β-CdH₂O₂ / HSE06@PBE / theoretical band gap 3.31 eV; vs experiment: CdH2O2 (P-3m1): band gap 4.45 eV (nanostructure, 40 nm, optical absorption)
CdInO₄Sc in R3m / DFT-PBEsol / theoretical band gap 1.23 eV
HfO₆Pb₂Zr in Pmm2, lattice fixed to that of Pb₂ZrTiO₆ / DFT-PBE / theoretical band gap 2.65 eV
BiLi₂NbO₆ in R3 / HSEsol / theoretical band gap 2.86 eV
Co₃Ir in P6̄m2 / DFT (LDA) / theoretical band gap 0.00 eV
CGe₂Si₂Sn in Imm2 / MS2 / theoretical band gap 0.22 eV
Ba₂Bi₂O₂Se₃ in C2/m, under uniaxial strain of +1.5% in the [010] direction / DFT-PBE / theoretical band gap 1.15 eV
AlGaO₃ in R32 / HSE06@PBE / theoretical band gap 5.85 eV; vs experiment: AlGaO3 (alloy, R-3c): band gap 6.45 eV (film, XPS energy-loss onset)
Al₅Ir in R3̄c, (0001) plane strained biaxially by +1.6%, remaining dimensions unchanged / DFT-PBEsol / theoretical band gap 0.00 eV
O₈PbRu₃ in C2/m, under uniaxial strain of -2% in the [001] direction / DFT-PBEsol / theoretical band gap 0.00 eV
NVW in P4/nmm / DFT-r2SCAN / theoretical band gap 0.00 eV
H₄Li₃Na in Pmmm, +0.75% equibiaxial strain in (100) / GW (G₀W₀@PBE) / theoretical band gap 5.24 eV
Al₂ClN in P3m1 / DFT-HSE06 / theoretical band gap 0.00 eV
Re2Cr in P-3m1 / DFT-PBE / theoretical band gap 0.00 eV
BiNb in I4₁md / WC / theoretical band gap 0.00 eV
Ca₂F₆Mg₂O in Pmmn, +1% equibiaxial strain in (001) / HSE06@PBE / theoretical band gap 6.41 eV
Ca₂N₂Zn in I4/mmm / HSE06@PBE / theoretical band gap 1.82 eV; vs experiment: optical gap 1.6 eV (roughly, an indirect gap, at 300 K, by diffuse reflectance, on a polycrystal)
AuLiTe in Fddd, under uniaxial strain of -1.5% in the [010] direction / DFT-PBE / theoretical band gap 1.34 eV
Se₇TeZn₈ in R3m, under uniaxial strain of +1.5% in the [0001] direction / DFT (LDA) / theoretical band gap 0.31 eV
Al2NP in R3m, -1.5% biaxial strain in the (0001) plane / LAK (remark: doubtful: so small a gap may close between the k-points) / theoretical band gap 0.03 eV
BiCK₂O₇P in P2₁/m, under uniaxial strain of +4.5% in the [100] direction / DFT (LDA) / theoretical band gap 3.91 eV
AuHO in Aem2 / GW (G₀W₀@PBEsol) / theoretical band gap 0.94 eV
InAl2P2As in Imm2 / HSE06@PBE / theoretical band gap 2.04 eV
GeSi₃ in P3m1, -2.4% equibiaxial strain in (0001) / PBE0 / theoretical band gap 1.54 eV